Computed values

| Crystal | Symmetry | System | Functional | Volume [Å³/atom] | observed |
|---|---|---|---|---|---|
| BaMo2O5 | C2/m | - | PET-OMat-S (machine-learned potential) | 14.3 | - |
| ZnLuAlSeTe3 | P1, #1 | - | MACE-MPA-0 (machine-learned potential) | 33.1 | - |
| Mg2GeSiO6 | Cc | - | PBEsol | 10.5 | - |
| BaTl2Se2O8 | R-3m, #166 | - | PBEsol | 16.7 | - |
| zincblende BeS | F-43m, #216 | -2% biaxial strain parallel to (001) | PBEsol+D3(BJ) | 13.6 | - |
| AgZnAlSe3 | Cm, #8 | Cm-ordered, unlike-pair fraction 71% | r2SCAN | 24.0 | - |
| β-Mn-type Mo3Al2C | - | +0.8% [111] uniaxial strain | r2SCAN | 13.5 | - |
| CrPt2 | I4/mmm, #139 | - | rSCAN | 14.6 | - |
| Pb2TiBiSe6 | R-3, #148 | - | r2SCAN | 28.6 | - |
| WSb2 | Pnnm, #58 | - | r2SCAN+rVV10 | 22.7 | - |
| CsUF6 | R-3, #148 | - | r2SCAN | 19.3 | volume = 19.58 Å³/atom (diffraction) |
| Ga4AlN2As3 | R3m | +1% biaxial strain in the (0001) plane | PET-MAD-S 1.6 (machine-learned potential) | 17.9 | - |